{"compound": "altaite (PbTe)", "system": "(001) face, film thickness 16.1 Å", "method": "DFT-HSE06", "E_vac − E_CBM [eV]": 3.6, "expt.": "PbTe (Fm-3m): electron affinity 4.7 eV"}
{"compound": "ordered In0.25Ga0.5Al0.25Sb(11-20)", "space_group": "P3m1, #156", "system": "film thickness 6.6 Å", "method": "DFT-PBEsol", "E_vac − E_CBM [eV]": 4.5}
{"compound": "α-quartz SiO2", "space_group": "P3221", "system": "(10-10) surface, 7.1 Å film", "method": "DFT-HSE06", "remark": "doubtful: the cell's symmetry or starting geometry may have kept it from a lower structure", "E_vac − E_CBM [eV]": 4.7, "expt.": "SiO2 (phase not stated): electron affinity 0.9 eV"}
{"compound": "Bi2O2Se", "space_group": "I4/mmm, #139", "method": "DFT (LDA)", "volume [Å3/atom]": 18, "expt.": "volume 18.49 Å³/atom (diffraction)"}
{"compound": "GeSb2Se2Te2", "system": "Bi at the Te position (3-fold site) in a sheet, 1 in every 8 substituted", "method": "DFT-HSE06", "remark": "doubtful", "E_vac − E_CBM [eV]": 4.8}
{"compound": "GaP(0001)", "space_group": "R-3m, #166", "system": "film thickness 18.9 Å", "method": "r²SCAN+D3(BJ)", "remark": "doubtful: it includes the strain energy of another functional's geometry", "surface energy per unit area [J m-2]": 1.9, "expt.": "GaP (F-43m): surface energy 0.94 J/m² ((110) face, fracture energy, fracture experiments)"}
{"compound": "willemite-II Si3N4", "system": "C at the N position, 1 in every 16 substituted", "method": "DFT-PBEsol", "net spin magnetization integrated over the cell [Bohr magnetons]": 1, "largest on-site spin moment [Bohr magnetons]": 0.337}
{"compound": "SrPbTi2O6", "space_group": "I-42m, #121", "method": "PBE0", "calculated band-gap energy [eV]": 3.8, "expt.": "Pb0.5Sr0.5TiO3 (alloy): optical gap 3.55 eV (film)"}
{"compound": "GaAl2AsSb2", "space_group": "P3m1, #156", "method": "DFT-PBE", "mass per unit volume [g/cc]": 4.391, "⟨dNN⟩ [Å]": 2.588, "lattice parameter a [Å]": 4.287, "cell parameter along the c axis [Å]": 21.01, "average distance from As to its 4 nearest neighbors [Å]": 2.559}
{"compound": "V2HfTa2C5", "space_group": "Immm, #71", "method": "DFT-PBE", "DOS near EF (about ±0.2 eV) [states/eV per atom]": 0.364}
{"compound": "AlGa3N4", "space_group": "P-43m", "method": "DFT-PBE", "mass per unit volume [g/cc]": 5.284, "⟨dNN⟩ [Å]": 1.931, "lattice parameter a [Å]": 4.511, "average distance from Al to its 4 nearest neighbors [Å]": 1.908, "average distance from Ga to its 4 nearest neighbors [Å]": 1.969}
{"compound": "pyrite-type ZnSe2", "system": "Cl at the Se position, 1 in every 16 substituted", "method": "DFT-HSE06", "calculated max. energy gap near EF [eV]": 1.201, "calculated ε(lowest unoccupied) − ε(highest occupied) [eV]": 0.399, "net spin magnetization integrated over the cell [Bohr magnetons]": 1, "largest on-site spin moment [Bohr magnetons]": 0.474}
{"compound": "beta-HfNBr", "space_group": "R-3m, #166", "system": "two-dimensional structure, 3 layers thick", "method": "PBE+D3(BJ)", "⟨dNN⟩ [Å]": 2.371, "z_max − z_min of the atomic positions [Å]": 26.04, "average interlayer spacing [Å]": 9.749}
{"compound": "Li2HfO3", "space_group": "C2/m, #12", "method": "DFT-r2SCAN", "remark": "doubtful: it includes the strain energy of another functional's geometry", "formation energy per atom [eV/atom]": -3.1, "expt.": "Li2HfO3 (monoclinic, C2/c): formation enthalpy -1774 kJ/mol, or -3.0644 eV/atom (298 K)"}
{"compound": "LiCoF4(010)", "space_group": "P2_1/c, #14", "system": "film thickness 4.8 Å", "method": "DFT-r2SCAN", "remark": "not the ground state", "surface energy per unit area [J m-2]": 0.5}
{"compound": "Cs4Os8O23N", "space_group": "C2, #5", "method": "rVV10", "DOS near EF (about ±0.4 eV) [states/eV per atom]": 0.543}